DFT results

At the r2SCAN+D3(BJ) level, a two-dimensional crystal of rhombohedral BiSbSTe₂ (space group R3m, no. 160) (2-layer-thick film) shows a computed smallest direct gap of 0.529 eV.
At the MACE-MPA-0+D3(BJ) (machine-learned potential) level, boehmite (HAlO₂) (space group Cmc2₁, no. 36) shows a volume of 8.0 Å³ per atom. Measurements on it find a volume of 8.16 Å³/atom (diffraction).
According to optB88-vdW, a sheet of rhombohedral Bi2Se3 (space group R-3m) (3 layers) has a computed band gap of 0.39 eV. Experimentally, Bi2Se3 (tetradymite-type layered, R-3m) has an optical gap of 0.63 eV (few layers, film, 3 layers, optical absorption).
According to PET-OMat-S (machine-learned potential), monoclinic In₃GaAlPAs₄ (space group Cm, no. 8) has a volume of 26.4 Å³ per atom.
At the PBEsol level, a tetragonal FeMn(101) slab (space group P4/mmm, no. 123) (11.9 Å thin film) (remark: doubtful) shows a work function of 5.18 eV.
At the PET-MAD-S 1.6 (machine-learned potential) level, a trigonal Te(0001) slab (6.0 Å thin film) shows a surface energy of 0.34 J/m².
At the LDA level, monoclinic Ga₄Al₂P₃Sb₂As (space group Cm, no. 8) shows a volume of 22.7 Å³ per atom.
At the PBE+D3(BJ) level, a two-dimensional crystal of rhombohedral Sb₂SSeTe (space group R3m, no. 160) (layer count 1) (remark: doubtful) shows an ionization potential of 5.44 eV.
According to PBE, a tetragonal HfNbCN(110) slab (space group P4/mmm, no. 123) (6.7 Å thin film) has a mean distance to the nearest neighbour of 2.192 Å, a distance between the film's outermost nuclei of 4.760 Å and a shortest distance between two atoms of 2.090 Å.
At the PBEsol level, Mn substituting for Ni in Ni3Si (space group Pm-3m) (1 in 24) shows a lattice constant a of 3.470 Å, a mean distance from the doped site to its 12 nearest neighbours of 2.471 Å and a change in volume per atom of 0.714 %.
At the r2SCAN level, monoclinic Pb₂TeSe (space group Cm, no. 8) shows a density of 7.720 g/cm³, a mean distance to the nearest neighbour of 3.012 Å, a lattice constant a of 17.59 Å, a lattice constant b of 4.409 Å, a lattice constant c of 11.06 Å and a β of the conventional cell of 111.0 °.
At the PBE level, rock-salt BaS (space group Fm3̄m, no. 225) shows a computed smallest direct gap of 2.518 eV. As measured, BaS (Fm-3m) has a smallest direct gap of 3.94 eV (NaCl type, single crystal, 2 K, direct gap at X point).
At the PBEsol level, the (100) surface of Cu2Sb-type MnAlGe (space group P4/nmm) (7.7 Å film) shows a density of states within about 0.2 eV of the Fermi level of 0.645 states/eV per atom, a spin polarisation near the Fermi level of -10.98 % and a largest spin moment on one atom of 2.591 μB.
According to HSE06, a tetragonal YScInN₃(110) slab (space group I4mm, no. 107) (4.7 Å thin film) has a computed band gap of 1.55 eV.
According to MEAM (force field), a tetragonal MnFe₂Ni(110) slab (space group P4/mmm, no. 123) (3.4 Å thin film) has a surface energy of 1.98 J/m².
At the SCC-DFTB (tight binding) level, a 4H hexagonal Ag(0001) slab (7.2 Å thin film) shows a density of states within about 0.2 eV of the Fermi level of 0.370 states/eV per atom.
At the r2SCAN level, the (110) surface of MoRuSi (space group F-43m) (6.1 Å film) shows a work function of 4.30 eV.
According to PBE, Pb substituting for Bi (4-fold site) in Pt2Bi3 (space group P63/mmc) (4.17% Pb) has a density of states within about 0.4 eV of the Fermi level of 0.494 states/eV per atom.
According to PBEsol, a trigonal Li₅In₄(101̄0) slab (space group P3̄m1, no. 164) (8.2 Å thin film) (remark: doubtful: the cells may differ in a second way, such as a distortion that only some of them made, so their differences needn't come from the stated change) has a mean distance to the nearest neighbour of 2.840 Å, a distance between the film's outermost nuclei of 7.904 Å and a shortest distance between two atoms of 2.749 Å.
According to PBE, rhombohedral Pb₂SSe (space group R3̄m, no. 166) has a lattice constant a of 4.319 Å, a lattice constant c of 21.16 Å, a density of 7.659 g/cm³, a mean distance to the nearest neighbour of 3.035 Å and a shortest distance between two atoms of 3.016 Å.
According to PBE, an orthorhombic PdPtS₂(110) slab (space group Pmm2, no. 25) (15.1 Å thin film) (remark: doubtful: the gap is so narrow that the bands may be crossed or inverted) has a computed smallest direct gap of 0.111 eV.
According to r2SCAN+rVV10, a two-dimensional crystal of rhombohedral GeSb₂Te₄ (space group R3m, no. 160) (layer count 1) (remark: doubtful: it includes the strain energy of another functional's geometry) has a formation energy of -0.04 eV per atom.
At the PBEsol level, YAgO2 (space group P63/mmc) shows a lattice constant a of 3.488 Å and a lattice constant c of 12.25 Å.
According to PBE, rhombohedral ScAl₃Ga₄S₁₂ (space group R3, no. 146) has a formation energy of -0.84 eV per atom.